formula, symmetry, theory, result, experiment
MnReO4, P-1, r2SCAN+U, largest atomic moment 4.04 μB; magnetisation 0.00 T; lead of parallel spins over the best other order -43.4 meV per magnetic atom, -
CsW3O9, P6/mmm, DFT-r2SCAN, magnetic moment 0.00 μB per atom, -
BiOHF2, P212121, "the learned potential PET-MAD, at its own relaxed structure and not DFT's", "volume, as a learned potential alone relaxes it 11.97 Å³ per atom; formation energy, as a learned potential alone relaxes it -1.943 eV per atom; energy above rivals, as a learned potential alone relaxes it 22 meV per atom", -
ZnNi4Mn7F24, P312, r2SCAN+U, volume 12.1 Å³ per atom, -
RbLiTeO4, P2_1/m, r2SCAN+rVV10, magnetic moment 0.00 μB per atom, -
kesterite-type CZTS, -, r2SCAN+rVV10, density 4.66 g/cm³; energy above competing phases 2 meV/atom; cohesive energy 3.79 eV/atom, "density = 4.6 g/cm³ (kesterite, X-ray density from cell and atomic weights, approximate)"
LiLa2RuO6, R-3, DFT-r2SCAN, magnetic moment 0.00 μB per atom, -
Li3MnFe2F12, Imm2, r2SCAN+U, magnetic moment 0.00 μB per atom, -
Tl2Sr(SeO4)2, R-3m, DFT-r2SCAN, volume 16.4 Å³ per atom, -
Co3O2(BO3), P2/m, DFT-r2SCAN, density 5.45 g/cm³; energy above competing phases 57 meV/atom; cohesive energy 5.44 eV/atom, -
VMo4SiB2, I4/mcm, DFT-r2SCAN, formation energy -0.57 eV per atom, -
Ti3Cr3SbAs2, P-62m, DFT-r2SCAN, magnetic moment 0.77 μB per atom, -
cubic double perovskite Sr2CrWO6, -, DFT-r2SCAN, magnetic moment 0.20 μB per atom, -
potassium tetrachloroferrate(III), P-1, r2SCAN+U+rVV10, volume 28.2 Å³ per atom, "KFeCl4 (P21): volume = 29.37 Å³/atom (293 K, diffraction)"
NaTlMn2O8, I-4, DFT-r2SCAN, volume 14.4 Å³ per atom, -
manganese(III) hydroxide, Cc, r2SCAN+rVV10, volume 7.3 Å³ per atom, -